We ran r2SCANh on monoclinic C$_{2}$CoN$_{2}$S$_{2}$ (space group C2/m, monoclinic) and found that its net spin moment is 0.1 Bohr magnetons per atom. We ran GGA-PBEsol on orthorhombic iron monoboride (space group Pnma, orthorhombic) and found that its net spin moment is 0.6 Bohr magnetons per atom. As measured, it has a saturation moment per atom of 0.56 μB (extrapolated to 0 K). We ran GGA-PBE on V4Co3Ni5Sn4 (space group P-43m) and found that its net spin moment is 0.0 Bohr magnetons per atom. When the (110) surface of Co (space group Fm-3m) (3.7 Å film) is calculated with r2SCAN+rVV10, the net spin moment is 1.9 Bohr magnetons per atom. We ran PBE+rVV10L on a rhombohedral Co-Cu compound CoCu(11$\bar{2}$0) slab (space group R$\bar{3}$m, rhombohedral) (film thickness 6.2 Å) and found that its net spin moment is 0.9 Bohr magnetons per atom. When a freestanding sheet of orthorhombic vanadium oxymonochloride (space group Pmmn, orthorhombic) (2L) is calculated with HSE, the net spin moment is 0.7 Bohr magnetons per atom. We ran GGA-PBEsol on an orthorhombic Fe-Co-Ni compound FeCoNi(010) slab (space group Imm2, orthorhombic) (film thickness 7.0 Å) and found that its net spin moment is 1.7 Bohr magnetons per atom. We ran r²SCAN on a (10-10) film of MgCd2Zn3O6 (about 10 Å thick ({11-20} on the underlying hexagonal axes), with Cu for the outermost Cd) and found that its net spin moment is 0.1 Bohr magnetons per atom. We ran GGA-PBEsol on a tetragonal manganese distannide(101) slab (space group I4/mcm, tetragonal) (film thickness 10.3 Å) and found that its net spin moment is 0.8 Bohr magnetons per atom. We ran GGA-PBE on an orthorhombic Fe-Co-Pt compound FeCo$_{2}$Pt(110) slab (space group Pmmm, orthorhombic) (film thickness 6.3 Å) and found that its net spin moment is 1.7 Bohr magnetons per atom. When a sheet of CrBr3 is calculated with GGA-PBEsol, the net spin moment is 0.8 Bohr magnetons per atom. We ran GGA-PBEsol on a monoclinic Mn-Fe-Co compound MnFe$_{2}$Co$_{2}$(001) slab (space group C2/m, monoclinic) (film thickness 8.9 Å) and found that its net spin moment is 2.2 Bohr magnetons per atom. We ran GGA-PBE on an orthorhombic Fe-Ni compound Fe$_{3}$Ni$_{2}$(001) slab (space group Immm, orthorhombic) (film thickness 6.6 Å) and found that its net spin moment is 2.0 Bohr magnetons per atom. We ran vdW-DF-C09 on a tetragonal Fe-Co-Ni compound Fe$_{2}$CoNi(110) slab (space group P4/mmm, tetragonal) (film thickness 3.4 Å) and found that its net spin moment is 2.0 Bohr magnetons per atom. When a (100)-oriented film of vanadium(IV) oxide (slab thickness of about 11 Å) is calculated with vdW-DF2, the net spin moment is 0.3 Bohr magnetons per atom. We ran vdW-DF2 on a freestanding sheet of CoCrCl$_{6}$ (cobalt chromium chloride) and found that its net spin moment is 0.4 Bohr magnetons per atom. We ran DFT-LDA on CaCo2P2 (space group I4/mmm) and found that its net spin moment is 0.2 Bohr magnetons per atom. When a tetragonal Fe-Ni compound FeNi$_{2}$(100) slab (space group I4/mmm, tetragonal) (film thickness 5.0 Å) is calculated with r²SCAN, the net spin moment is 1.5 Bohr magnetons per atom. When a (100)-oriented surface of tetragonal NaMnP (sodium manganese phosphide) (space group P4/nmm, tetragonal) (film thickness 7.5 Å) is calculated with DFT-LDA, the net spin moment is 0.7 Bohr magnetons per atom. When the (110) surface of L10 NiFe (space group P4/mmm) (7.0 Å film) is calculated with GGA-PBEsol, the net spin moment is 1.7 Bohr magnetons per atom. We ran GGA-PBEsol on rhombohedral NaCrSe$_{2}$ (sodium chromium selenide) (space group R$\bar{3}$m, rhombohedral) and found that its net spin moment is 0.8 Bohr magnetons per atom. Experiment gives it a saturation moment per atom of 0.75 μB (single crystal, in a saturating field, 2 K, SQUID magnetometry). We ran HSE03 on VTaO4 (space group Pmma) and found that its net spin moment is 0.3 Bohr magnetons per atom. When a (001) film of CoPt (about 9 Å thick ({10-10} on the underlying hexagonal axes), with Fe for the outermost Pt) is calculated with GGA-PBE, the net spin moment is 1.7 Bohr magnetons per atom. We ran GGA-PBEsol on tetragonal CoPdGe (cobalt palladium germanide) (space group P4/nmm, tetragonal) and found that its net spin moment is 0.2 Bohr magnetons per atom. When tetragonal cobalt(II) tantalate (space group P4$_{2}$/mnm, tetragonal) is calculated with GGA-PBEsol, the net spin moment is 0.3 Bohr magnetons per atom. When orthorhombic TiVO$_{4}$ (titanium vanadium oxide) (space group Cmmm, orthorhombic) is calculated with vdW-DF2, the net spin moment is 0.2 Bohr magnetons per atom. We ran r²SCAN on the (010) surface of Co3B (space group Pnma) (9.8 Å film) and found that its net spin moment is 1.1 Bohr magnetons per atom. When a (001)-oriented surface of alabandite (manganese monosulfide) (film thickness 10.2 Å) is calculated with GGA-PBE (remark: not the ground state), the net spin moment is 2.4 Bohr magnetons per atom. We ran GGA-PBE on orthorhombic WMn$_{2}$B$_{4}$ (tungsten manganese boride) (space group Immm, orthorhombic) and found that its net spin moment is 0.5 Bohr magnetons per atom. We ran r2SCAN+rVV10 on NbVO4 (space group Cmmm) and found that its net spin moment is 0.3 Bohr magnetons per atom. We ran PW91 on a (001)-oriented film of manganese monoselenide (around 8 angstroms thick, outermost manganese swapped out for zinc) and found that its net spin moment is 0.7 Bohr magnetons per atom. We ran r²SCAN on a trigonal Co-Pd compound CoPd(10$\bar{1}$0) slab (space group P$\bar{3}$m1, trigonal) (film thickness 4.5 Å) and found that its net spin moment is 1.2 Bohr magnetons per atom.